compound & space group & case & method & remark & result & observed \\
\hline
rhombohedral Ca₃Ir₂O₆ (calcium iridium oxide) & R3̄c & - & r²SCAN & - & mass density 7.333 g/cm3; mean nearest-neighbour (NN) spacing 2.136 Å; unit cell dimension a 8.925 Å; cell parameter along the c axis 11.83 Å; mean bond length between the Ir site and its 6 nearest neighbours 2.093 Å & - \\
monoclinic Ca₅MgSTe₅ & Cm & -1.5% isotropic strain within the (100) plane & GW (G₀W₀@r2SCAN) & - & computed minimum direct band gap 3.615 eV & - \\
cubic RhPtAgAl intermetallic & F4̄3m & pressure: 10 GPa & r²SCAN & - & unit cell dimension a 6.129 Å; mass density 12.49 g/cm3; mean nearest-neighbour (NN) spacing 2.654 Å; d_min(Pt–first shell) 2.654 Å; distance from platinum to the furthest atom in its first coordination sphere 2.654 Å; relative volume variation -4.652 % & - \\
TiW2AlC2 & P63/mmc & - & r²SCAN & - & DOS near EF (about ±0.4 eV) 0.407 states/eV per atom & - \\
NO2 & P-1 & - & HSE06+D3 & - & mean atomic volume 13.5 A^3/atom & NO2 (P21/c): volume 13.54 Å³/atom (228 K, diffraction) \\
hexagonal Mn₅Pt intermetallic & P6̄2m & - & optB88-vdW & - & formation energy from the elements -0.08 eV atom⁻¹ & - \\
Mg2AlSbN4 & Pmn21 & -1.5% uniaxial strain along [001] & HSE06 & - & electron band mass 0.26 m_0 & - \\
monoclinic InGaAlTe₃ (indium gallium aluminum telluride) & Cm & +2.4% isotropic strain within the (001) plane & HSE06+D3 & - & computed energy band gap 1.81 eV & - \\
triclinic Al₃AuO₆ (aluminum gold oxide) & P1̄ & - & RPA@r2SCAN & doubtful: it includes the strain energy of another functional's geometry & formation energy from the elements -2.45 eV atom⁻¹ & - \\
InBiSSe2 & P3m1 & - & r2SCAN+rVV10 & - & computed minimum direct band gap 1.101 eV & - \\
orthorhombic Sr₂Si₃ (strontium silicide) & Cmcm & -1.2% isotropic strain within the (001) plane & r²SCAN & - & strain energy 2.130 meV/atom; mean in-plane normal stress in the tension-positive convention -0.979 GPa & - \\
tetragonal Ca₂Au₄Zn₃Ga intermetallic & P4̄m2 & - & r²SCAN & doubtful & DOS near EF (about ±0.2 eV) 0.404 states/eV per atom & - \\